Simulation summary

TASK predicts that KLaO2 (R-3m) (+2.4% biaxial strain in the (10-10) plane) has a directionally averaged hole effective mass (harmonic mean) of 1.802 mₑ.
revTPSS predicts that Ni3TaGeSi3 (Pm) (ε_biax = -0.75% in the (001) plane) has a density of states within about 0.2 eV of the Fermi energy of 0.388 states/eV per atom, an elastic strain energy of 1.437 meV per atom and a mean in-plane stress σ∥ (positive = tensile) of -1.762 GPa.
PBE predicts that a sheet of ZrSnSe4 has a density of states within about 0.2 eV of the Fermi energy of 0.204 states/eV per atom.
WC gives V2CuSe4 (Fd-3m) a density of states within about 0.4 eV of the Fermi energy of 0.770 states/eV per atom, a near-EF spin polarization of 84.53 % and a largest local spin magnetic moment μ_spin of 1.494 μB.
PET-MAD-S 1.6 (machine-learned potential) gives AgKO (I4/mmm) (+3% [110]/[001] shear strain) an elastic strain energy of 0.567 meV per atom and a shear stress component of 0.278 GPa.
HSE06@PBE gives PbSbAsO6 (P-31c) (under biaxial strain of +2.4% in the (0001) plane, other dimensions fixed) a calculated direct gap Eg,dir of 3.266 eV.
PET-OMat-S+D3(BJ) (machine-learned potential) predicts that Zn4Te2SSe (Amm2) has a volume of 24.5 Å³/atom.
Experiment gives SnSSe (alloy, P-3m1) a band gap of 1.59 eV (nanostructure, diffuse reflectance). HSE06@PBE gives SnSSe (Cm) (+1% axial strain in the [010] direction) a calculated energy band gap of 1.34 eV.
RPBE predicts that Sn2Mg2As3 (R3m) (ε_biax = -3% in the (10-10) plane) has a density of states within about 0.2 eV of the Fermi energy of 0.322 states/eV per atom.
PET-OMAD-S (machine-learned potential) predicts that Nb2ZrHf2N5 (R3m) (+3.6% uniaxial deformation along [11-20], cell otherwise fixed) has an elastic strain energy of 17.99 meV per atom and a σ (uniaxial, tension positive) of 13.91 GPa.
PBEsol+SOC gives IrNi (Pm-3m) (under 1.5 GPa) a calculated energy band gap of 0.00 eV.
r2SCAN predicts that PtRu2 (P-3m1) has a density of states within about 0.2 eV of the Fermi energy of 0.978 states/eV per atom and a mean Fermi velocity ⟨vF⟩ of 5.484 10⁵ m/s.
LDA predicts that a two-dimensional (2D) nanosheet of boron nitride (uniaxial strain of +2.4% parallel to the shortest primitive vector) has an E_vac − E_CBM of 1.57 eV.
PBEsol predicts that Ta3VN4O4 (Cm) (-1.5% uniaxial strain along [010]) has a volume of 12.8 Å³/atom.
PBEsol predicts that hcp rhenium (P6_3/mmc) (ε_biax = +0.75% in the (0001) plane) has a lattice strain Δd/d0 of the (0001) planes of -0.541 %.
As measured, GaSb (P63mc) has a band gap of 0.84 eV (nanostructure, monochromated valence EELS onset). HSE06@PBE gives 2H-gallium antimonide a calculated energy band gap of 0.67 eV.
HSE06 predicts that a two-dimensional (2D) nanosheet of GeSb2SeTe3 (remark: doubtful: the k-points may have missed a band edge, or a crossing of bands) has a valence band maximum below the vacuum level of 5.13 eV.
PBEsol gives SnHf2GeO8 (Immm) (under 2.5 GPa) a longest Sn bond length in the first coordination shell of 2.095 Å and a volume change of -1.153 %.
PBEsol gives Zn6MgO7 (C2/m) (-1.2% axial strain in the [010] direction) a longest Zn bond length in the first coordination shell of 2.161 Å and a mean lateral strain ε_lat of 0.377 %.
LDA predicts that Co2PtMn (P4mm) has a net spin moment of 1.58 μB per atom.
PBE+D3(BJ) gives WSeTe (P-6m2) a volume of 21.8 Å³/atom.
RPBE gives Cu4SiCO6 (C2) (under 8 GPa) a calculated energy band gap of 1.46 eV.
PBE gives Hf3Ge3N8 (Imm2) a volume of 12.2 Å³/atom.
PET-OMat-S (machine-learned potential) gives RuSc2LaO6 (R3) (+6.75% [0001]/[1-100] shear strain) an elastic strain energy of 8.742 meV per atom and a shear stress component of 3.225 GPa.
PBE gives 2H-zinc sulfide (+1% uniaxial deformation along [0001], cell otherwise fixed) an average nearest-neighbor distance ⟨dNN⟩ of 2.364 Å, a smallest first-neighbour distance of zinc of 2.364 Å and a longest Zn bond length in the first coordination shell of 2.376 Å.
GFN1-xTB (tight binding) predicts that SiGe (P-3m1) has a volume of 23.1 Å³/atom.
SevenNet-l3i5 (machine-learned potential) gives TiWZr2Si4 (Pm) a B0 of 161 GPa.
PBE gives AlNbO4 (P-4m2) (at 5 GPa) (remark: doubtful) an average electron effective mass of 0.70 mₑ.
MEAM (force field) gives NiFe7 (P-6m2) a Hill shear modulus of 51.38 GPa, a Young's modulus E in the Hill approximation of 140.4 GPa, an elastic stiffness coefficient c11 of 247.8 GPa, an elastic stiffness coefficient c12 of 154.7 GPa, an elastic stiffness coefficient c13 of 122.7 GPa and an elastic stiffness coefficient c33 of 281.6 GPa.
GW (G0W0@PBE) predicts that Al2GaAs3 (P3m1) has a calculated direct gap Eg,dir of 1.454 eV.
PET-OMat-S (machine-learned potential) gives Ni2LaGe2 (I4/mmm) a volume of 17.5 Å³/atom.
HSE06 predicts that SnTiS4 (P3m1) (cell parameters taken from ZrSnS4) has a calculated direct gap Eg,dir of 1.288 eV.